crystal  space group  system  functional  result  experiment
Fe2Au5As3  Pm  -  r²SCAN+rVV10  formation energy 0.01 eV per atom  -
Sm2MoMn3Ge4  Pm  (10-1) surface  r2SCAN  γ_surf 1.12 J/m^2  -
MnFeAs2  Pmc21  -  r2SCAN  largest atomic magnetic moment 3.17 μB; μ_0M_s 0.00 T; magnitude of the spin polarization at the Fermi level 0.00 %; lowest energy among non-FM spin configurations, referenced to FM -37 meV per magnetic atom  -
Mn2TeCl2  P63/mmc  -  r²SCAN+rVV10  atomic volume 23.4 Å^3/atom  -
Hf₂Nb₂Fe₄Ge₃Si₄  I4/mmm  -  PBEsol+DMFT at 600 K with a fixed double counting, paramagnetic  charge gap of the paramagnetic DMFT solution 0.0 eV; DMFT mass enhancement 1.50; Sommerfeld coefficient γ per formula unit from DMFT 43.1 mJ/(mol K²); maximum root-mean-square z component of the instantaneous local moment in DMFT 1.77 μB; largest persistent on-site moment along one axis in the paramagnetic DMFT solution 0.50 μB  -
clinosafflorite (CoAs₂)  -  spin-unpolarized  r²SCAN+rVV10  atomic volume 15.2 Å^3/atom  CoAs2 (P21/c): volume = 15.42 Å³/atom (diffraction)
Cu₂HgBeO₅  C2/m  -  r²SCAN+rVV10  density ρ 6.38 g/cm3; decomposition energy (negative if stable) 158 meV/atom; cohesive energy of the solid 4.01 eV per atom; DOS at the Fermi level 0.15 per eV per atom  -
Ca₃HfO₅  P1̄  -  r2SCAN  density ρ 5.23 g/cm3; decomposition energy (negative if stable) 55 meV/atom; cohesive energy of the solid 6.38 eV per atom  -
FeAl₂Ge  P2₁/c  -  r2SCAN  atomic volume 15.0 Å^3/atom  -
Ta₂NO₇  P1̄  -  r²SCAN+rVV10  total magnetic moment per atom 0.00 μB per atom  -
RuO(NO₃)₂  Cmcm  -  r²SCAN+rVV10  total magnetic moment per atom 0.00 μB per atom  -
VTc2O6  P42/mnm  -  r²SCAN+U  density ρ 5.95 g/cm3; decomposition energy (negative if stable) -7 meV/atom  -
Sn₂GeO₄  P4₂/mbc  -  r²SCAN+rVV10  total magnetic moment per atom 0.00 μB per atom  -
AgFeS₂  Pna2₁  -  r2SCAN  total magnetic moment per atom 0.00 μB per atom  -
PbSe₂  Pa3̄  (100) surface  r²SCAN+rVV10  ionization energy 4.53 eV  -
WMo₂N₆  R32  -  r2SCAN  incompressibility 358 GPa  -
Ti₂As  P6₃/mmc  -  r²SCAN+rVV10  largest atomic magnetic moment 0.49 μB; μ_0M_s 0.00 T; magnitude of the spin polarization at the Fermi level 0.00 %; lowest energy among non-FM spin configurations, referenced to FM -14.7 meV per magnetic atom  -
Sr3NiZn2Sb4  P21/m  -  r2SCAN  total magnetic moment per atom 0.00 μB per atom  -
Y3O4  C2/c  -  r2SCAN  formation energy -3.63 eV per atom  -
Ca₂Mg₇Tc(CN₂)₁₀  P3̄m1  -  r2SCAN  calculated band gap E_g 0.00 eV  -
PdHf₂O₆  Pbcn  -  r2SCAN  formation energy -2.58 eV per atom  -
Ge₂TcO₆  Pbcn  -  HSE06  calculated minimum direct band gap 3.12 eV  -
Mn₅AgAs₂  P4/nmm  -  r²SCAN+rVV10  largest atomic magnetic moment 3.96 μB; μ_0M_s 0.30 T; magnitude of the spin polarization at the Fermi level 6 %; lowest energy among non-FM spin configurations, referenced to FM -127 meV per magnetic atom  -
TiNb  P4/nmm  -  a learned potential, on a structure that the potential relaxed and DFT didn't  volume after relaxation with a machine-learning interatomic potential instead of DFT 17.61 Å^3/atom; energy of formation ΔE_f from a machine-learned interatomic potential at the geometry optimized with that potential rather than DFT 0.070 eV per atom; energy relative to competing phases from a machine-learning potential, on a geometry optimized with the potential but not with DFT 70 meV/atom  -
Ag₂AlSn₃Ge₃  Pmma  spin-unpolarized  r2SCAN  atomic volume 24.7 Å^3/atom  -
SrAgAuGe  Pmm2  -  r2SCAN  atomic volume 23.1 Å^3/atom  -
OsAl2  I4/mmm  -  r2SCAN  density ρ 9.82 g/cm3; decomposition energy (negative if stable) -89 meV/atom; cohesive energy of the solid 5.72 eV per atom  -
LaSc2Ge3  Pnma  -  r2SCAN  total magnetic moment per atom 0.00 μB per atom  -
Zr5O3  Cm  -  r2SCAN  atomic volume 15.3 Å^3/atom  -
Cr₃ZnN  P4̄m2  (210) surface  r2SCAN  vacuum work function 3.99 eV  -
NaCaYTe₃  P3m1  -  r2SCAN  atomic volume 32.5 Å^3/atom  -
PdGeAs2  P-3m1  -  r²SCAN+rVV10  calculated band gap E_g 0.00 eV  -